DFT results

r2SCAN meta-GGA predicts that Sr2AgAu4Sb3 (P-4m2) has an E_form of -0.57 eV atom⁻¹. PBEsol+DMFT gives LaTi2Si2N (I4/mmm) a largest local d moment surviving at long times in the paramagnet of 0.348 Bohr magnetons, a largest unscreened (instantaneous) d-shell local moment of 1.702 Bohr magnetons and a quasiparticle mass renormalization of 1.306. r2SCAN meta-GGA gives PbV2O6 (C2/m) an E_form of -2.29 eV atom⁻¹. When PbV2O6 (Pnma) is measured, the formation enthalpy is -1842 kJ/mol, or -2.121 eV/atom (room-temperature solution calorimetry). DFT-LDA predicts that MnAg8 (I4/mmm) (remark: not the ground state; doubtful: it includes the strain energy of another functional's geometry) has an E_form of 0.17 eV atom⁻¹.